Computed values

yttrium nickel borocarbide (YNi₂B₂C) in I4/mmm by PBEsol → volume 11 Å³/atom
NaCl-type scandium monosulfide by PBEsol → volume 17 Å³/atom; vs experiment: volume 17.23 Å³/atom (diffraction)
c-boron nitride by MACE-MPA-0 (machine-learned potential) → volume 6 Å³/atom; vs experiment: volume 5.91 Å³/atom (diffraction)
zinc-blende ZnS in F4̄3m, (001) plane strained biaxially by +1.6% by SevenNet-l3i5 (machine-learned potential) → volume 20 Å³/atom; vs experiment: unstrained ZnS (F-43m): volume 19.09 Å³/atom (diffraction)
L12 LaPd3 in Pm-3m by WC → volume 18 Å³/atom; vs experiment: volume 18.89 Å³/atom (diffraction)
hcp rhenium in P6₃/mmc, (101̄0) plane strained biaxially by -3% by PBE → volume 14 Å³/atom; vs experiment: unstrained Re (P63/mmc): volume 14.71 Å³/atom (diffraction)
GaAl₂P₂Sb in P3m1 by LDA → volume 22 Å³/atom
GaBP2 in P-4m2, -1.5% biaxial strain in the (001) plane by PBEsol → volume 15 Å³/atom
zinc-blende Si₀.₅Ge₀.₅ in F4̄3m, (001) plane strained biaxially by -0.8% by PBE → volume 22 Å³/atom
rock-salt rubidium fluoride by PET-OMAD-S (machine-learned potential) → volume 22 Å³/atom; vs experiment: volume 22.43 Å³/atom (diffraction)
cubic aluminum arsenide by PBEsol → volume 23 Å³/atom; vs experiment: volume 22.67 Å³/atom (diffraction)
Cs2HfI6 in Fm-3m by SevenNet-0 (machine-learned potential) → volume 48 Å³/atom; vs experiment: volume 43.46 Å³/atom (diffraction)
dizirconium silicide (Zr₂Si) in I4/mcm by r²SCAN → volume 19 Å³/atom; vs experiment: volume 19.39 Å³/atom (diffraction)
Ni2AgGe in Fm-3m by LDA → volume 12 Å³/atom
trigonal magnesium antimonide by MACE-MPA-0 (machine-learned potential) → volume 27 Å³/atom; vs experiment: volume 26.18 Å³/atom (diffraction)
HfPd2 in I4/mmm by PBEsol → volume 16 Å³/atom